First-principles data

r2SCAN meta-GGA run on IrTaBa2O6 (P4/mmm, #123), +4.5% (001) biaxial strain finished: cell parameter a = 4.294 Å, unit-cell edge length c = 7.893 Å, calculated density = 8.488 g cm⁻³, mean nearest-neighbour (NN) spacing = 2.196 Å, shortest Ta–neighbor distance in the first coordination shell = 1.911 Å, distance from Ta to its farthest first-shell neighbor = 2.147 Å
DFT (PBEsol) run on Al3Ta3C5 (P6_3/mmc, #194), fixed Zr3Al3C5 cell finished: calculated band gap = 0.00 eV
MACE-MPA-0+D3(BJ) (machine-learned potential) run on 2H-tungsten diselenide, -3% (0001) biaxial strain finished: mean atomic volume = 19.7 Å3/atom; vs lab value: unstrained WSe2 (P63/mmc): volume = 20.26 Å³/atom (diffraction)
DFT (PBE) run on YSc4N5 (I4/mmm, #139) finished: mean atomic volume = 12.2 Å3/atom
PET-OMat-S+D3(BJ) (machine-learned potential) run on Al2In5PAs6 (Imm2, #44) finished: elastic Debye temperature θ_D = 270.1 K
PET-MAD-S 1.6 (machine-learned potential) run on WHfO5 (Pc, #7) finished: mean atomic volume = 13.7 Å3/atom
DFT (PBE) run on TiGeO4 (Cmmm, #65) (remark: doubtful: it includes the strain energy of another functional's geometry) finished: heat of formation = -2.27 eV/atom
rev-vdW-DF2 run on HBr (I4mm) finished: mean atomic volume = 23.4 Å3/atom; vs lab value: HBr (Cmc21): volume = 23.36 Å³/atom (diffraction)
SevenNet-l3i5 (machine-learned potential) run on ordered Nb0.5Ta0.5C (P4/mmm, #123) finished: minimum optical phonon frequency ω_min at the Γ point (imaginary modes negative) = 121.8 cm⁻¹
DFT (PBE) run on Ba2CsAsBr2 (P-6m2, #187) finished: calculated lowest direct band-gap energy E_dir = 1.060 eV
r2SCAN+rVV10 run on VLuO3 (Imma, #74) finished: net spin moment = 0.40 μ_B/atom
DFT (PBE) run on Al3Ni5 (Cmmm, #65) finished: mean atomic volume = 11.7 Å3/atom
EAM (force field) run on hcp silver, uniaxial [0001] strain of +0.5% (remark: without LO-TO splitting) finished: highest phonon wavenumber at q = 0 (without LO–TO splitting) = 163 cm⁻¹
GW (G₀W₀@PBE) run on ScInLi2O4 (P-3m1, #164) finished: calculated band gap = 3.85 eV
DFT (PBEsol) run on Ga2Mn3V3N2 (P-4m2, #115) (remark: doubtful: it includes the strain energy of another functional's geometry) finished: heat of formation = -0.57 eV/atom
DFT-LDA run on altaite (lead telluride) (remark: without LO-TO splitting) finished: highest phonon wavenumber at q = 0 (without LO–TO splitting) = 26 cm⁻¹; vs lab value: highest zone-centre phonon = 18 cm⁻¹ (rock salt, 5 K, optical spectroscopy)
MACE-MPA-0 (machine-learned potential) run on V3Al3N8 (P-6, #174) finished: mean atomic volume = 12.8 Å3/atom
PET-OMAD-S (machine-learned potential) run on GeBi2Se2Te2 (Imm2, #44) finished: minimum optical phonon frequency ω_min at the Γ point (imaginary modes negative) = -96.76 cm⁻¹
r2SCAN+rVV10 run on ordered Ge0.125Si0.875C (P3m1, #156), uniaxial [0001] strain of +2% finished: hole effective mass (harmonic mean over directions) = 0.572 m_0, total energy per atom referenced to zero strain = 7.026 meV per atom, uniaxial stress (tension positive) = 10.71 GPa
DFT-LDA run on ordered GaP0.75As0.25 (Amm2, #38), pressure: 1.5 GPa finished: mean atomic volume = 20.0 Å3/atom
DFT (PBE) run on Cr2Te3 (chromium(III) telluride) (R-3, #148) finished: net spin moment = 1.21 μ_B/atom; vs lab value: Cr2Te3 (P-31c): net moment = 0.8 μB/atom (from magnetisation measurements)
r2SCAN meta-GGA run on ordered ZnS0.5Se0.25Te0.25 (P3m1, #156) finished: calculated band gap = 0.88 eV
PBE+D3 run on ordered Cd0.2Zn0.8Se (I-4m2, #119), -3% (100) biaxial strain finished: hole effective mass (harmonic mean over directions) = 0.234 m_0, total energy per atom referenced to zero strain = 14.70 meV per atom, half-trace of the in-plane stress tensor (compression negative) = -3.262 GPa
DFT (PBE) run on PdLi2Se2 (Immm, #71) finished: minimum optical phonon frequency ω_min at the Γ point (imaginary modes negative) = 12.12 cm⁻¹